Simulation summary

With HSEsol, we obtain for Hg substituting for Cd in CdP2 (space group Pna21) (1 in 8) a calculated widest band gap in the vicinity of the Fermi level of 2.020 eV and a calculated energy gap between occupied and unoccupied states of 2.020 eV. Measurements on undoped CdP2 (P43212) find a band gap of 2.02 eV (single crystal, 293 K).

Calculations on a (101̄0)-oriented slab of Al₃CuNi₂Y₃ (slab thickness of about 12 Å, surface indexed in the ordered cell) with PBEsol yield a work function of 3.12 eV.

Calculations on InZr₄N₃ (space group P6₃/mmc, hexagonal) with r2SCAN yield a unit cell dimension a of 3.260 Å and a c lattice constant of 25.59 Å.

With r2SCAN, we obtain for a neutral Sr vacancy in Sr2ZrTiO6 (space group I4/m) (30-atom cell) an average outward breathing displacement of the defect's nearest neighbours of 0.069 Å and a greatest distance moved by any host atom of 0.290 Å.

Calculations on AlFe₆Si₅(001) (space group Immm, orthorhombic) (5.8 Å thin film) with PBEsol yield a work function of 5.01 eV.

With r2SCAN+D3(BJ)-ATM, we obtain for the (100) surface of BaPt4In6 (space group I-42m) (10.6 Å film) (remark: doubtful: it includes the strain energy of another functional's geometry) a surface energy per unit area of 1.49 J/m^2.

With r2SCAN, we obtain for scheelite-type ReNaO₄(001) (8.7 Å thin film) a calculated minimum direct band gap of 3.872 eV.

Calculations on ordered YCdAl₀.₇₅Ga₀.₂₅ (space group Imm2, orthorhombic) with PET-OMat-S (machine-learned potential) yield a V/N of 22.9 A^3/atom.

With TPSS, we obtain for ordered Al₁.₅Ga₀.₅Ge₂O₇ (space group P1, triclinic) (remark: doubtful) a hole effective mass m_h* harmonically averaged over directions of 4.885 m_0.

Calculations on Zn₆RhY₂(112̄0) (space group P3̄m1, trigonal) (8.4 Å thin film) with HSE06 yield a density of states N(E) averaged over approximately E_F ± 0.2 eV of 0.480 states/eV per atom.

With PBEsol, we obtain for a neutral molybdenum antisite on the nickel site (Mo_{Ni}) (site 2 of 2) in Ni₂PtMo (space group Pnma, orthorhombic) (32-site supercell) a density of states N(E) averaged over approximately E_F ± 0.4 eV of 0.806 states/eV per atom.

With PBEsol, we obtain for Al₃Cu₂CoZrSc₂ (space group Amm2, orthorhombic) a formation energy per atom of -0.48 eV per atom.